S5Sc4Se (space group C2/m, #12) / N12-SX / calculated smallest valence-to-conduction band gap at the same k-point: 1.033 eV
As2In5PSb2 (space group Imm2, #44), (100) facet, 6.6 Å film / DFT-LDA / calculated smallest valence-to-conduction band gap at the same k-point: 0.553 eV
Ba4BiOP (space group I4mm, #107), (100) facet, 10.2 Å film / HISS+SOC / calculated smallest valence-to-conduction band gap at the same k-point: 0.489 eV
LuH2Br (space group R-3m) / HSEsol / calculated smallest valence-to-conduction band gap at the same k-point: 2.604 eV
F3Na (space group R-3m, #166), (11-20) facet, 5.6 Å film / HSE12 / calculated smallest valence-to-conduction band gap at the same k-point: 4.691 eV
Al3Ru (space group P42/mnm, #136) / HSE / calculated smallest valence-to-conduction band gap at the same k-point: 1.270 eV
CaLi4Sb2 (space group R-3m, #166), (10-11) facet, 7.9 Å film / HSE / calculated smallest valence-to-conduction band gap at the same k-point: 1.274 eV
TlHgCl3 (space group Pnma), (100) surface, 9.1 Å film / HISS / calculated smallest valence-to-conduction band gap at the same k-point: 4.265 eV; vs observed: bulk TlHgCl3 (Pnma): band gap 2.74 eV (single crystal, 292 K, optical absorption edge)
Cd4HgSTe4 (space group R3m, #160), (11-20) facet, 9.0 Å film / HISS / calculated smallest valence-to-conduction band gap at the same k-point: 2.214 eV
Mg2Cd3S3Se2 (space group Imm2) / HISS / calculated smallest valence-to-conduction band gap at the same k-point: 2.739 eV
BiO3Sr (space group R-3, #148), (11-20) facet, 9.1 Å film / GGA-PBEsol / calculated smallest valence-to-conduction band gap at the same k-point: 1.079 eV
AcClS (space group F-43m, #216), (110) facet, 22.1 Å film / HISS / calculated smallest valence-to-conduction band gap at the same k-point: 4.538 eV
AlN2W (space group P3m1, #156), (11-20) facet, 4.5 Å film / HSE / calculated smallest valence-to-conduction band gap at the same k-point: 0.635 eV
Ag2O2Pd (space group C2/m, #12) / GW (G0W0@r2SCAN) / calculated smallest valence-to-conduction band gap at the same k-point: 1.277 eV
Br5InNa4 (space group I4/m, #87), (100) facet, 4.8 Å film / r²SCAN / calculated smallest valence-to-conduction band gap at the same k-point: 2.225 eV
Cl2HgO2Pb2 (space group C2/m, #12) / SCAN+rVV10 / calculated smallest valence-to-conduction band gap at the same k-point: 2.776 eV
O2Te (space group Fdd2, #43), (010) facet, 13.2 Å film / HSE / calculated smallest valence-to-conduction band gap at the same k-point: 4.833 eV; vs observed: bulk O2Te (alpha-O2Te (paratellurite), P41212): smallest direct gap 3.79 eV (powder, diffuse reflectance spectroscopy)
ClHLi2 (space group R-3m, #166) / HSE06@PBE / calculated smallest valence-to-conduction band gap at the same k-point: 5.098 eV
BMg3N3 (space group P63/m, #176) / sX-LDA / calculated smallest valence-to-conduction band gap at the same k-point: 3.409 eV
KIrS2 (space group P-3m1), (11-20) surface, 7.3 Å film / HSE / calculated smallest valence-to-conduction band gap at the same k-point: 1.504 eV
CsMgNaO2 (space group C2/c, #15), (001) facet, 9.7 Å film / HSE / calculated smallest valence-to-conduction band gap at the same k-point: 2.709 eV
Bi2I2SSe (space group Pm, #6), free-standing 2D crystal, 2 layers / r2SCAN+D3(BJ) / calculated smallest valence-to-conduction band gap at the same k-point: 2.139 eV
InAlN2 (space group Pna21), (100) surface, 8.6 Å film / TASK / calculated smallest valence-to-conduction band gap at the same k-point: 2.194 eV; vs observed: Al0.5In0.5N (alloy, wurtzite, P63mc): optical gap 2.56 eV (film, sputtered on sapphire, degenerate n-type 10^20-10^21 cm-3, Burstein-Moss shifted)
rock-salt SSr, (110) facet, 6.3 Å film / HSE / calculated smallest valence-to-conduction band gap at the same k-point: 2.218 eV; vs observed: bulk SSr (NaCl structure, Fm-3m): smallest direct gap 4.83 eV (2 K, at X)